When BiCrO3 in R32 is calculated with PBE, the average volume per atom is 13.2 Å³ per atom. In the lab, BiCrO3 (C2/c) shows a volume of 11.79 Å³/atom (130 K, diffraction).

We ran PBE on PdPBr in P2_12_12_1 and found that its average volume per atom is 21.8 Å³ per atom.

We ran PET-OMat-S (machine-learned potential) on CoNi3Al4 in Im-3m and found that its average volume per atom is 11.9 Å³ per atom.

We ran PBEsol+D3 on zincblende aluminum arsenide in F-43m and found that its average volume per atom is 23.0 Å³ per atom. Measurements on it find a volume of 22.67 Å³/atom (diffraction).